- Ag₂MgPbS₄ (space group P4̄2m): DFT (r2SCAN) cell volume per atom 25 Å³ per atom
- AgPdZn₂ (space group Fm3̄m): N12 cell volume per atom 15 Å³ per atom
- CdO₃Sr₂ (space group I4/mmm), at 16 gigapascals: DFT (LDA) cell volume per atom 14 Å³ per atom
- AgCs₃K₂Sb₂ (space group R3̄m), -1.5% (0001) biaxial strain: DFT (r2SCAN) cell volume per atom 41 Å³ per atom
- MgScV2N (space group P4/mmm): PET-MAD-S 1.6 (machine-learned potential) cell volume per atom 14 Å³ per atom
- LiZrBi (space group P4/nmm): N12 cell volume per atom 23 Å³ per atom
- Ag₂CsF₃ (space group Immm): PET-MAD-S 1.6 (machine-learned potential) cell volume per atom 19 Å³ per atom
- Ag (space group Fm-3m), -1% uniaxial strain along [110]: SCC-DFTB (tight binding) cell volume per atom 19 Å³ per atom; vs lab value: unstrained Ag (Fm-3m): volume = 17.06 Å³/atom (diffraction)
- InGa3Te2S2 (space group P3m1), at 6 GPa: vdW-DF3-opt1 cell volume per atom 23 Å³ per atom
- Al₂NbNi (space group Pmmn): DFT (r2SCAN) cell volume per atom 15 Å³ per atom
- ZrRhPdAu (space group Pmmm): SOGGA cell volume per atom 16 Å³ per atom
- BiK₃Te₄ (space group I4̄3m): DFT (PBEsol) cell volume per atom 37 Å³ per atom
- BiGaAlAs3 (space group C2221): MACE-MPA-0 (machine-learned potential) cell volume per atom 27 Å³ per atom
- SbS2 (space group C2/m): PBEsol+D3(BJ) cell volume per atom 21 Å³ per atom
- HfS₂ (space group R3̄m), ε_[0001] = -1%, uniaxial: vdW-DF-C09 cell volume per atom 22 Å³ per atom
- Ga₂In₂S₃Te (space group P3m1): DFT (LDA) cell volume per atom 25 Å³ per atom